crystal; symmetry; functional; κL (Slack, 300 K) [W/(m·K)]; measured
trigonal CaCd2Sb2; No. 164; Slack's formula on r2SCAN+rVV10's elastic constants; 3.8; thermal conductivity 1.06 W/(m K) (295 K, less the electrons' part, measured total less a negligible Wiedemann-Franz part)
orthorhombic MgNb2O4; No. 44; Slack's formula on r2SCAN's elastic constants; 25.8; -
trigonal PdPt2S6; No. 156; Slack's formula on r2SCAN+rVV10's elastic constants; 2.8; -